Calculated properties

| compound | space group | system | method | result | experiment |
|---|---|---|---|---|---|
| IrO2 | P42/mnm | +1.5% uniaxial strain along [001] | PBEsol | phonon-limited basal-plane resistivity at 300 K 6.985 μΩ-cm; phonon-induced electrical resistivity in the c direction at 300 K 10.79 μΩ-cm; e-ph coupling constant 0.153; mean free path of electrons at 300 K 16.54 nm | unstrained IrO2 (rutile, P42/mnm): resistivity 28 μΩ cm (single crystal, in the basal plane, 300 K, resistivity), resistivity 49 μΩ cm (single crystal, along c, 300 K, resistivity) |
| BaFe2PAs | No. 42 | - | TPSS | electronic density of states near the Fermi level (within about 0.4 eV) 0.701 states/eV per atom | - |
| MnPb2 | No. 140 | +3% shear deformation between [110] and [001] | optB86b-vdW | electronic density of states near the Fermi level (within about 0.2 eV) 0.704 states/eV per atom; maximum local spin moment 3.581 μ_B | - |
| AgAlTe2 | I-42d | +0.8% biaxial strain in the (110) plane | MACE-MPA-0+D3(BJ) (machine-learned potential) | energy difference ΔE with respect to the unstrained lattice 0.815 meV/atom; mean in-plane stress σ∥ (positive = tensile) 0.541 GPa | - |